DFT results

* orthorhombic NbCo (space group Pnma): r2SCAN meta-GGA net magnetization 0.0 Bohr magnetons per atom
* orthorhombic La₃Ag₃Al₂ (space group Pmm2): r2SCAN meta-GGA (remark: the magnetic order is undecided) maximum atomic magnetic moment μ_max 0.14 μB, saturation magnetization 0.02 T, absolute spin polarisation at the Fermi level 1 %, energy by which FM order is favored over the best competing order 0.0 meV per magnetic atom
* monoclinic MgScSbO₅ (space group Cc): r2SCAN+rVV10 crystallographic density Dx 4.88 g/cm^3, formation energy with respect to competing phases 23 meV atom⁻¹, cohesive energy Ec 5.61 eV per atom
* Ca3RhBi3 (space group Cmce): r2SCAN meta-GGA formation enthalpy -0.7 eV per atom
* orthorhombic Sn₂VO₆ (space group Pnma): r2SCAN+U+rVV10 V/N 12 Å^3/atom
* NaBa2B17C (space group Cm): r2SCAN meta-GGA rigidity modulus 129 GPa, Young's modulus E 301 GPa
* trigonal FeGe₄As (space group P3m1): r2SCAN meta-GGA rigidity modulus 32 GPa, Young's modulus E 84 GPa
* monoclinic NbMnAuSnSi (space group C2/m): r2SCAN meta-GGA V/N 18 Å^3/atom
* tetragonal BaWS₄ (space group I4₁/a): r2SCAN+rVV10 formation enthalpy -1.2 eV per atom
* GeS2 (space group Fd-3m): r2SCAN+rVV10 calculated bandgap 0.5 eV; vs lab value: GeS2 (phase not stated): band gap = 3.4 eV
* orthorhombic Sc₂MoN (space group Pmm2): r2SCAN meta-GGA net magnetization 0.0 Bohr magnetons per atom
* orthorhombic mercury selenide (space group Pnma): r2SCAN+rVV10 formation enthalpy -0.2 eV per atom; vs lab value: HgSe (α, F-43m): formation enthalpy = -57.011 kJ/mol (298 K)
* Be15SiB2C6 (space group Imm2): r2SCAN meta-GGA formation enthalpy -0.2 eV per atom
* triclinic Mn₃SiBi₂ (space group P-1): r2SCAN+rVV10 V/N 20 Å^3/atom
* monoclinic Bi₂CrS₄ (space group C2/m): r2SCAN+rVV10 V/N 25 Å^3/atom
* tetragonal SnSe₃ (space group I4/mmm): r2SCAN+rVV10 crystallographic density Dx 6.04 g/cm^3, formation energy with respect to competing phases 229 meV atom⁻¹, cohesive energy Ec 3.00 eV per atom, D(EF) 0.27 per eV per atom
* monoclinic FeTiSiO₅ (space group Cc): r2SCAN+U (remark: not an altermagnet) current spin polarization P (maximized over direction) 0.00 %, max. AM spin splitting 0.00 eV, avg. altermagnetic splitting ΔE_avg 0.000 eV
* monoclinic Ba₆Hf₃TaMoReO₁₈ (space group Pm): r2SCAN meta-GGA crystallographic density Dx 8.29 g/cm^3, formation energy with respect to competing phases 40 meV atom⁻¹, cohesive energy Ec 6.65 eV per atom
* orthorhombic CdBeO₂ (space group Pca2₁): r2SCAN meta-GGA formation enthalpy -2.1 eV per atom
* B2S3 (space group C2): r2SCAN meta-GGA V/N 41 Å^3/atom; vs lab value: B2S3 (P21/c): volume = 20.04 Å³/atom (diffraction)
* rhombohedral CsSbTe₂ (space group R-3m): r2SCAN+rVV10 formation enthalpy -0.6 eV per atom
* monoclinic Hf₅C₂ (space group Cm): r2SCAN meta-GGA crystallographic density Dx 12.69 g/cm^3, formation energy with respect to competing phases 11 meV atom⁻¹, cohesive energy Ec 7.37 eV per atom, D(EF) 0.34 per eV per atom
* Sr2SnWO6 (space group P21/c): r2SCAN meta-GGA formation enthalpy -2.5 eV per atom
* BeTiN2 (space group P3m1): r2SCAN meta-GGA V/N 9 Å^3/atom
* monoclinic SrGaS₃ (space group P2₁/c): r2SCAN meta-GGA crystallographic density Dx 3.58 g/cm^3, formation energy with respect to competing phases 71 meV atom⁻¹, cohesive energy Ec 4.09 eV per atom
* orthorhombic-II hafnium oxide: HSE06 hybrid DFT calculated bandgap 5.0 eV; vs lab value: HfO2 (phase not stated): band gap = 5.8 eV (approximate value)
* GeAs2S5 (space group P21/c): r2SCAN+rVV10 crystallographic density Dx 3.24 g/cm^3, formation energy with respect to competing phases 4 meV atom⁻¹, cohesive energy Ec 3.45 eV per atom
* MgTi2Te4 (space group Fd-3m): r2SCAN+rVV10 maximum atomic magnetic moment μ_max 0.95 μB, saturation magnetization 0.11 T, absolute spin polarisation at the Fermi level 100 %, energy by which FM order is favored over the best competing order 12 meV per magnetic atom
* monoclinic YCoTi₂N₄ (space group P2₁/m): r2SCAN meta-GGA crystallographic density Dx 6.09 g/cm^3, cohesive energy Ec 6.15 eV per atom, D(EF) 0.181 per eV per atom
* tetragonal MnPd₄ (space group I4/m): r2SCAN meta-GGA compression modulus 166 GPa
* orthorhombic TlAgBiF₆ (021) surface (space group Cmmm): r2SCAN meta-GGA E_surf 0.2 J m⁻²
* Ba2CaMnSe4 (space group P21/m): r2SCAN meta-GGA calculated bandgap 1.9 eV